DFT results

Q: What does r2SCAN+U give for Mn5F12 (R-3)?
A: The formation enthalpy is -2.8 eV/atom.

Q: What does r2SCAN+rVV10 give for Mo2K3Cl9 (P63/m)?
A: The formation enthalpy is -1.8 eV/atom.

Task: estimate the r2SCAN+U result for Ni2O5P (I41/amd).
Answer: formation enthalpy -1.7 eV/atom

Task: estimate the r²SCAN result for YFeC (I4/mmm).
Answer: formation enthalpy -0.2 eV/atom

Q: What does r²SCAN give for ReTiO4 (Cmmm)?
A: The formation enthalpy is -2.4 eV/atom.

Q: What does r²SCAN give for ZnCN2 (Fdd2)?
A: The formation enthalpy is -0.1 eV/atom.

Task: estimate the r2SCAN+rVV10 result for Bi2Au3Rb2Cs (R3m).
Answer: formation enthalpy -0.4 eV/atom

Q: What does GGA-PBE give for IrCsSe2 (R3m)?
A: The formation enthalpy is -0.6 eV/atom.

Task: estimate the r²SCAN result for AuRb (Pm-3m).
Answer: formation enthalpy -0.3 eV/atom

Q: What does r²SCAN give for BaCs2I4 (I-42d)?
A: The formation enthalpy is -1.9 eV/atom.

Q: What does r²SCAN give for Gd8O5N4H2 (R-3m)?
A: The formation enthalpy is -2.4 eV/atom.

Q: What does GGA-PBE give for CrTlCs2F6 (Fm-3m)?
A: The formation enthalpy is -2.6 eV/atom.

Task: estimate the r2SCAN+rVV10 result for VMoNF5 (Pc).
Answer: formation enthalpy -2.5 eV/atom

Task: estimate the HSEsol result for BaTlPO4 (P-3m1).
Answer: formation enthalpy -2.5 eV/atom

Q: What does r²SCAN give for AlRbF4 (Pmmn)?
A: The formation enthalpy is -3.7 eV/atom.

Task: estimate the r²SCAN result for Zr2As (I4/mmm).
Answer: formation enthalpy -1.0 eV/atom

Q: What does r²SCAN give for K3Cr4S8 (R3m)?
A: The formation enthalpy is -1.2 eV/atom.

Task: estimate the r2SCAN+U result for CrGeO4 (C2/m).
Answer: formation enthalpy -2.0 eV/atom

Q: What does r²SCAN give for LuLaCa2O5 (R3m)?
A: The formation enthalpy is -3.4 eV/atom.

Q: What does r2SCAN+rVV10 give for MgNaAs (F-43m)?
A: The formation enthalpy is -0.7 eV/atom.

Q: What does r2SCAN+rVV10 give for InTlSb2O8 (Imm2)?
A: The formation enthalpy is -1.5 eV/atom.

Task: estimate the r2SCAN+rVV10 result for NaC2N3 (Pnma).
Answer: formation enthalpy -0.1 eV/atom

Task: estimate the r2SCAN+rVV10 result for Cu2ZnSnS4 (I-4).
Answer: formation enthalpy -0.6 eV/atom
Experimentally, it has a formation enthalpy of -467.6 kJ/mol.

Task: estimate the GGA-PBE result for Be2Co2U (I4/mmm).
Answer: formation enthalpy -0.1 eV/atom